Calculated properties

With r²SCAN+rVV10, we obtain for hcp Er (remark: 4f moments left out) a magnetic moment of 0.59 μ_B/atom. Measurements on Er (P63/mmc) find a saturation moment per atom of 9 μB (observed saturation moment). With optB88-vdW, we obtain for rock-salt NaF [Fm-3m] (remark: without LO-TO splitting) an ω_max(Γ) of 254 cm^-1. Experiment gives it a highest zone-centre phonon of 250.5 cm⁻¹.